Q: What does r2SCAN+rVV10 give for SnTe$_{5}$ (tin telluride) (P$\bar{3}$m1, no. 164)?
A: The K$_{0}$ is 27 GPa.

Task: estimate the HSE06+D3 result for CdC$_{2}$Se$_{2}$O$_{6}$F$_{6}$ (R$\bar{3}$, no. 148).
Answer: calculated minimum direct band gap 5.83 eV, calculated fundamental gap including spin–orbit effects 5.47 eV, density 3.14 g/cm3 and formation energy ΔE$_{cp}$ relative to the most competing phases 408 meV per atom

Task: estimate the HSEsol result for LaIn15Te8Se16 (Cm).
Answer: magnetic moment 0.00 μB/atom

Q: What does DD-RSH-CAM with spin-orbit coupling give for K$_{3}$As$_{2}$Te$_{4}$ (P2$_{1}$/c, no. 14)?
A: The calculated difference between the lowest direct and fundamental band gaps (E$_{dir}$ − E$_{g}$) in DD-RSH-CAM is 0.15 eV.

Q: What does DFT (r2SCAN) give for the Ti-Mn-Ir compound TiMnIr$_{2}$ (P4/mmm, no. 123)?
A: The ΔE$_{f}$ is -0.78 eV/atom.

Q: What does DFT (r2SCAN) give for V$_{\mathrm{N}}^{0}$ in Hf$_{5}$CN$_{4}$ (R$\bar{3}$m, no. 166)?
A: The vacancy-induced change in total magnetic moment is 0.00 Bohr magnetons.

Q: What does hybrid DFT (HSE06) give for clinopyroxene CaCoGe$_{2}$O$_{6}$?
A: The calculated E$_{g}$ is 3.34 eV.

Q: What does the study of a defect in HSE06 (with r2SCAN+rVV10's lattice and size correction) give for a vanadium substitutional on Ge in GeSeS (P2$_{1}$/c, no. 14)?
A: The E$_{C}$ − E$_{D}$ (HSE06) is 2.40 eV, the HSE06 defect acceptor level above the VBM is 1.50 eV and the HSE06 trap depth of the deepest defect level, relative to the nearest band edge is 1.23 eV.

Task: estimate the DFT (r2SCAN) result for lautite (CuAsS) (Pnma, no. 62).
Answer: magnetic moment 0.00 μB/atom

Task: estimate the the study of a defect in HSE06 (with r2SCAN's lattice and size correction) result for In$_{\mathrm{Sn}}$ in SnGe$_{4}$O$_{9}$ (C2, no. 5).
Answer: E$_{C}$ − E$_{D}$ (HSE06) 2.88 eV, HSE06 defect acceptor level above the VBM 2.41 eV and HSE06 trap depth of the deepest defect level, relative to the nearest band edge 2.34 eV

Q: What does r2SCAN+U, scaled to measurement give for CdZn$_{2}$S$_{3}$ (cadmium zinc sulfide) (Cc, no. 9) (ion: Mn2+, site: Zn)?
A: The r2SCAN+U-derived photon energy of Mn(II) emission is 2.147 eV.

Task: estimate the r2SCAN+rVV10 result for the (011) facet of BaGa$_{2}$Se$_{4}$ (barium gallium selenide) (Cccm, no. 66).
Answer: valence band maximum below the vacuum level 6.11 eV

Task: estimate the hybrid DFT (HSE06) result for Cd$_{3}$BeO$_{4}$ (cadmium beryllium oxide) (Pmn2$_{1}$, no. 31).
Answer: average volume per atom 13.2 Å^3/atom

Task: estimate the r2SCAN+rVV10 result for the (001) surface of Sr2La2O5 (Cmce).
Answer: E$_{surf}$ 1.19 J/m2

Q: What does DFT (r2SCAN) give for Ti$_{3}$InO (titanium indium oxide) (Pm$\bar{3}$m, no. 221)?
A: The ΔE$_{f}$ is -1.25 eV/atom.

Task: estimate the r2SCAN+U result for Ba$_{2}$ZnMoO$_{6}$ (barium zinc molybdenum oxide) (R$\bar{3}$m, no. 166).
Answer: ΔE$_{f}$ -2.54 eV/atom

Q: What does r2SCAN+rVV10 give for Nd$_{4}$GeS$_{3}$ (I4/mmm, no. 139)?
A: The density is 6.26 g/cm3, the formation energy ΔE$_{cp}$ relative to the most competing phases is -8 meV per atom and the Fermi-level density of states is 0.31 per eV per atom.

Task: estimate the DFT (r2SCAN) result for the (10$\bar{1}$0) facet of Mg$_{3}$Zr$_{5}$C (magnesium zirconium carbide) (P6$_{3}$/mcm, no. 193).
Answer: work function φ 3.81 eV

Task: estimate the DFT (r2SCAN) result for InSnO2 (R-3m).
Answer: K$_{0}$ 121 GPa

Task: estimate the DFT (r2SCAN) result for the (0001) surface of KCa(CO3)F (P-6m2).
Answer: E$_{surf}$ 0.48 J/m2

Task: estimate the a learned potential, on slabs that it relaxed and DFT didn't result for β-BaZn$_{2}$As$_{2}$ (I4/mmm, no. 139).
Answer: mean surface energy γ of the equilibrium morphology (slabs relaxed by ML force field, not by DFT) 0.62 J/m2, fractional contribution of the dominant facet family to the Wulff surface area, using MLFF-relaxed rather than DFT-relaxed slabs 85 %, flatness of the Wulff construction from slabs optimized with a machine-learned interatomic potential and not with DFT 1.301, elongation of the Wulff polyhedron based on surface slabs relaxed by a machine-learned force field instead of DFT 1 and sphericity of the equilibrium crystal shape from slabs relaxed with a machine-learning potential rather than DFT 0.88

Q: What does DFT (r2SCAN) give for the (010) facet of TiSn$_{7}$O$_{16}$ (titanium tin oxide) (Immm, no. 71)?
A: The E$_{surf}$ is 1.17 J/m2.

Q: What does hybrid DFT (HSE06) give for Cu(CO)(HSO4) (P21/c)?
A: The calculated E$_{g}$ is 5.07 eV.

Task: estimate the hybrid DFT (HSE06) result for KAg$_{2}$PS$_{4}$ (I$\bar{4}$2m, no. 121).
Answer: calculated E$_{g}$ 2.28 eV
Experiment gives it a band gap of 2.92 eV (powder, optical absorption edge).